orthorhombic MoNi3 (Pmmm) by BLYP (remark: doubtful: it includes the strain energy of another functional's geometry) → ΔE relative to I4/mmm 42.60 meV atom⁻¹
trigonal YSc4GaN6 (P-3m1), at the lattice parameters of YSc4InN6 by vdW-DF-C09 → calculated band gap Eg 0.27 eV
rhombohedral ordered Ga0.2In0.8As0.6P0.4 (R3m) by SG4 → calculated band gap Eg 0.00 eV
RbCu4P3 (R-3m) by MACE-MPA-0 (machine-learned potential) → heat of formation -0.11 eV per atom
orthorhombic Ca2ZnNi2 (Immm), (100) in-plane biaxial strain of +1.6% by DFT-LDA → average DOS within approximately ±0.2 eV of the Fermi level 0.518 states/eV per atom
BeO (I4/m) by r2SCAN meta-GGA → minimum optical phonon frequency ω_min at the Γ point (imaginary modes negative) 250.3 cm⁻¹, average high-frequency dielectric constant 2.687, mean long-wavelength refractive index 1.639, linear birefringence (e-ray index minus o-ray index) 0.013; vs measured: BeO (P63mc): electronic permittivity = 3 (optical dielectric constant), size of the birefringence = 0.014 (single crystal); BeO (hexagonal, P63mc): refractive index = 1.719 (293 K)
orthorhombic TaMo5 (Cmmm) by r2SCAN meta-GGA → heat of formation -0.09 eV per atom
trigonal Ru3IrNi2 (P3m1) by r2SCAN meta-GGA → minimum optical phonon frequency ω_min at the Γ point (imaginary modes negative) 76.16 cm⁻¹
MgAl2O4 spinel (Fd-3m), under uniaxial strain of +2% in the [110] direction, other dimensions fixed by mTASK → calculated min. direct gap 8.034 eV
tetragonal ordered Mg3Al0.5In0.5 (P4/mmm) by OFR2 → average DOS within approximately ±0.2 eV of the Fermi level 0.419 states/eV per atom
orthorhombic EuPd2Pt2Ag (Imm2) by HSE06 hybrid DFT → heat of formation -0.52 eV per atom
Cs2YScS4 (P-3m1) by MS-PBEl → calculated min. direct gap 2.947 eV
CuIn2AsSe2 (I-4m2), +1.5% biaxial strain in the (001) plane by BEEF-vdW (remark: without LO-TO splitting) → highest Γ-point phonon frequency 203 cm⁻¹
monoclinic Pd5Sn (C2/m), (010) in-plane biaxial strain of +3% by DFT (PBEsol) → average DOS within approximately ±0.2 eV of the Fermi level 0.739 states/eV per atom, E_strained − E_unstrained 12.01 meV atom⁻¹, average in-plane stress (tensile positive) 3.672 GPa
monoclinic CsSnH (P21/m) by HSE06 hybrid DFT → calculated min. direct gap 1.138 eV
monoclinic RbHS (P21/m), (010) in-plane biaxial strain of +1.5% by DFT (PBEsol) (remark: doubtful: two programs disagree under PBEsol) → static dielectric constant ε0 7.9
rhombohedral Pb4SnTe5 (R-3m), (0001) in-plane biaxial strain of -3% by MACE-MPA-0 (machine-learned potential) → minimum optical phonon frequency ω_min at the Γ point (imaginary modes negative) 30.37 cm⁻¹
tetragonal AlNbO4 (I-4m2), I-4m2 before relaxation by r2SCAN+D3(BJ) → static dielectric constant ε0 21.4; vs measured: AlNbO4 (C2/m): static permittivity = 12 (ceramic, at microwave frequency)
trigonal NaLiZnS2 (P3m1) by HSE06 hybrid DFT → calculated min. direct gap 3.120 eV; vs measured: NaLiZnS2 (alloy, P-3m1): band gap = 3.41 eV (UV-Vis transmission)
rhombohedral PbCdSe2 (R-3m), ε_[0001] = -1%, uniaxial by PET-MAD-S 1.6 (machine-learned potential) → average lattice thermal conductivity at room temperature 1.180 W/mK, κL (⊥ c, 300 K) 1.111 W/mK, lattice thermal conductivity κL along c at room temperature 1.318 W/mK, average κL at room temperature (isotopically pure) 1.183 W/mK
In3Al2N3Sb2 (R3m) by r2SCAN+D3(BJ)-ATM+SOC (remark: doubtful: it includes the strain energy of another functional's geometry) → heat of formation -0.13 eV per atom
L12 VPt3, ε_[001] = +3%, uniaxial by r2SCAN meta-GGA (remark: without LO-TO splitting) → highest Γ-point phonon frequency 185 cm⁻¹
cubic LiNbOsSi (F-43m) by SevenNet-l3i5+D3(BJ) (machine-learned potential) (remark: without LO-TO splitting) → highest Γ-point phonon frequency 425 cm⁻¹
PtPd3Ge2Si2 (Amm2) by DFT-LDA → average DOS within approximately ±0.2 eV of the Fermi level 0.226 states/eV per atom